DFT results

Within GGA-PBEsol, tetragonal CPb₃ [P4̄m2, #115] (+3% biaxial strain in the (001) plane) is found to have a length of lattice vector a of 3.669 Å, a unit-cell parameter c of 8.265 Å, a density of 9.454 g cm⁻³, an average nearest-neighbor distance ⟨d_NN⟩ of 2.546 Å, a minimum first-shell distance around C of 2.290 Å and a longest C–neighbour distance in the first coordination sphere of 2.290 Å.
Within PET-OMat-S (machine-learned potential), IrCu [P-6m2] is found to have an elastic stiffness constant C44 of 48.47 GPa, a VRH Poisson's ratio of 0.339, a longitudinal sound speed in the polycrystalline material of 4.568 km/s, a shear sound speed (polycrystalline) of 2.253 km/s and a Debye temperature from elastic constants of 316.3 K.
Within DFT-LDA, hexagonal Al₅GaN₆ [P6̄m2, #187] is found to have an electron effective mass m* of 0.37 m_e.
L11 CuPt [R3̄m, #166] was studied in GGA-PBEsol (remark: doubtful), where its electronic DOS in a window of about ±0.2 eV centered on the Fermi energy equals 0.417 states/eV per atom.
corundum-type Ga₂O₃ (on the lattice of V2O3) was studied in GGA-PBEsol, where its average nearest-neighbor distance ⟨d_NN⟩ equals 1.903 Å and its mean bond length between the Ga site and its 6 nearest neighbours equals 1.981 Å.
Within GGA-PBE, cubic Hg₄Mn₈B [Fd3̄m, #227] is found to have a length of lattice vector a of 12.37 Å.
Within DFT-LDA, orthorhombic TaBiBa₂O₆ [Pmm2, #25] (+4.5% biaxial strain in the (100) plane) is found to have a calculated band gap of 1.95 eV. In experiments on TaBiBa2O6 (R-3), the band gap is 3.2 eV (film, 40 nm, optical absorption).
monoclinic AlGa₄N₅ [Cm, #8] was studied in PET-OMat-S+D3(BJ) (machine-learned potential), where its frequency of the lowest Γ-point optical mode (negative values denote imaginary frequencies) equals 156.6 cm-1.
Within GGA-PBEsol, cubic RuPbO₃ [Pm3̄m, #221] is found to have a length of lattice vector a of 3.929 Å, a density of 9.753 g cm⁻³ and an average nearest-neighbor distance ⟨d_NN⟩ of 2.127 Å.
orthorhombic Ti₂ZrHfSi₈ [Amm2, #38] (-1% biaxial strain in the (001) plane) was studied in GGA-PBEsol, where its atomic volume equals 14.8 Å^3/atom.
Within DFT-LDA, monoclinic SnPb₄S₂Te₃ [C2/m, #12] (+0.5% biaxial strain in the (001) plane) is found to have an atomic volume of 29.6 Å^3/atom.
Within MACE-MPA-0 (machine-learned potential), orthorhombic In₂Cd₃Pt₃ [Pmm2, #25] (-0.5% uniaxial strain along [010]) is found to have an atomic volume of 18.9 Å^3/atom.
A free-standing 2D crystal of As₂Te₃ was studied in GGA-PBEsol, where its E_vac − E_VBM equals 4.74 eV.
tetragonal PdPtRu₃Si₅ [P4mm, #99] was studied in r2SCAN meta-GGA (remark: doubtful), where its electronic DOS in a window of about ±0.2 eV centered on the Fermi energy equals 0.219 states/eV per atom.
tetragonal SnSi₄C₅ [I4̄, #82] (at 12 GPa) was studied in GGA-PBEsol, where its volumetric change equals -5.200 %.
Within rev-vdW-DF2, hexagonal BN [P6̄m2, #187] is found to have a frequency of the lowest Γ-point optical mode (negative values denote imaginary frequencies) of 48.80 cm-1.
Within RPBE, rhombohedral Na₂ClI [R3̄m, #166] (on the lattice of Ag2ClI) is found to have a calculated lowest direct bandgap of 3.550 eV.
SnGe [F-43m] (+0.75% shear strain between [110] and [001]) was studied in MACE-MPA-0 (machine-learned potential), where its total energy per atom referenced to zero strain equals 0.122 meV per atom and its stress in shear equals 0.182 GPa.
Within GGA-PBEsol, trigonal ZnMgSSe [P3m1, #156] (-1.2% biaxial strain in the (0001) plane) (remark: without LO-TO splitting) is found to have a highest phonon wavenumber at q = 0 (without LO–TO splitting) of 356 cm-1.
Within PET-OMat-S+D3(BJ) (machine-learned potential), triclinic Al₂Ga₂ScN₅ [P1, #1] is found to have a ΔE_f of -1.01 eV atom⁻¹.
Within r2SCAN meta-GGA, orthorhombic Al₄GaAs₅ [Imm2, #44] is found to have a calculated band gap of 1.77 eV.
orthorhombic CdHgSeTe [Pmm2, #25] (-4.5% biaxial strain in the (010) plane) was studied in GGA-PBEsol, where its total energy per atom referenced to zero strain equals 27.50 meV per atom and its average of the two in-plane principal stresses (tension taken as positive) equals -3.038 GPa.
trigonal Sc₂Ge₂Te₅ [P3̄m1, #164] was studied in PBEsol0, where its calculated band gap equals 1.66 eV.
Mg8S7Se [P3m1] (+0.5% uniaxial strain along [0001]) was studied in r2SCAN meta-GGA, where its m_h* (harmonic average over directions) equals 0.752 m_e.
tetragonal Hf₂CaBaO₆ [P4/mmm, #123] was studied in SCAN, where its electron effective mass m* equals 0.49 m_e.
Within GGA-PBE, Pt [Fm-3m] is found to have an atomic volume of 15.6 Å^3/atom. Measurements on it find a volume of 15.09 Å³/atom (diffraction).
monoclinic ZrO2 [P21/c] was studied in GGA-PBEsol, where its atomic volume equals 11.6 Å^3/atom. Measurements on ZrO2 (P21/c) find a volume of 11.72 Å³/atom (diffraction).
Within SevenNet-l3i5 (machine-learned potential), rhombohedral W₂TiB₆ [R3̄m, #166] (remark: without LO-TO splitting) is found to have a highest phonon wavenumber at q = 0 (without LO–TO splitting) of 834 cm-1.
tetragonal Al₅As₄Sb [I4̄m2, #119] (-0.5% biaxial strain in the (001) plane) was studied in GGA-PBEsol, where its calculated lowest direct bandgap equals 1.107 eV.
Within GGA-PBE, Co3Au3O8 [R32] (remark: doubtful) is found to have a ΔE_f of -0.30 eV atom⁻¹.
CdZnO2 [P3m1] (-1% biaxial strain in the (0001) plane) was studied in SevenNet-0 (machine-learned potential), where its atomic volume equals 14.5 Å^3/atom.
orthorhombic Ni₂PtGeSi₂ [Pmm2, #25] (at 4 GPa) was studied in DFT-LDA, where its electronic DOS in a window of about ±0.4 eV centered on the Fermi energy equals 0.264 states/eV per atom.